First-principles data

[HISS] InGaS3 (P61, No. 169), P-on-S substitution (site 2 of 3), 1 of 18 replaced: calculated largest spacing between adjacent energy levels near the Fermi level = 2.070 eV, calculated ε(lowest unoccupied) − ε(highest occupied) = 2.070 eV, total magnetic moment per cell = 1 μ_B, largest on-site spin moment = 0.462 μ_B; vs measured: undoped InGaS3 (P61): band gap 2.73 eV (imaging spectroscopic ellipsometry)
[LDA] chalcopyrite CuInS2 (I-42d, No. 122), Ir-on-Cu substitution, 1 of 8 replaced (remark: doubtful: the moment doesn't fit the electron count, so bands are partly filled on this k-mesh): total magnetic moment per cell = 0.741 μ_B, largest on-site spin moment = 0.379 μ_B
[PBEsol] C15 NpNi2 (remark: doubtful): lattice constant a = 6.930 Å; vs measured: a = 7.098 Å (powder diffraction)
[r2SCAN+D3(BJ)] SrZrO3 (C2/c, No. 15): formation energy = -3.51 eV atom⁻¹; vs measured: SrZrO3 (orthorhombic perovskite, Pnma): formation enthalpy -1768 kJ/mol (powder, 298.15 K, emf third-law analysis combined with binary oxide data)
[PBEsol] Na2Li2IrO4 (001) surface (C2/m, No. 12), d_slab = 18.0 Å: vacuum work function = 2.59 eV
[HISS] AgCl (P42/mnm, No. 136): calculated band gap = 3.25 eV; vs measured: AgCl (phase not stated): band gap 3.2 eV (50 K)
[r2SCANh] CaCuW2O8 (P-1, No. 2) (remark: doubtful): calculated largest spacing between adjacent energy levels near the Fermi level = 2.405 eV
[HSE06] La2Y2Ge2O (100) surface (I4/mmm, No. 139), d_slab = 11.3 Å: density of electronic states g(E) within roughly 0.2 eV on either side of the Fermi level = 0.708 states/eV per atom
[PET-OMat-S (machine-learned potential)] Y2NbIr3 (P63/mmc, No. 194), Sc-on-Y substitution, 1 of 12 replaced: substitution energy E_sub = 0.05 eV
[r2SCAN+SOC] BaThSb2 (11-20) surface (R-3m, No. 166), d_slab = 11.5 Å (remark: doubtful: it includes the strain energy of another functional's geometry): surface energy γ = 0.87 J/m2
[r2SCAN+D3(BJ)-ATM] ScAu2Zn (Fm-3m), (110) surface, 4.6 Å film: density of electronic states g(E) within roughly 0.2 eV on either side of the Fermi level = 0.577 states/eV per atom
[LDA] Sn3Ge5Si4 (Cm, No. 8), In-on-Sn substitution (next to 3 Ge and 1 Sn), 1 of 9 replaced (remark: doubtful: it includes the strain energy of another functional's geometry): substitution energy E_sub = 0.33 eV